Simulation summary

Task: estimate the r²SCAN result for trigonal RbMoTeO6 (P312).
Answer: volume 16.9 Å³/atom

Q: What does PET-OMAD-S (machine-learned potential) give for cubic Te (Pm-3m)?
A: The volume is 31.1 Å³/atom.
Experimentally, Te (P3121) has a volume of 34.00 Å³/atom (diffraction).

Q: What does LAK give for orthorhombic PdAgO2 (Pmmm) (-2% biaxial strain in the (001) plane)?
A: The volume is 14.1 Å³/atom.

Task: estimate the GGA-PBEsol result for BaMnCoP2 (I-4m2).
Answer: volume 17.3 Å³/atom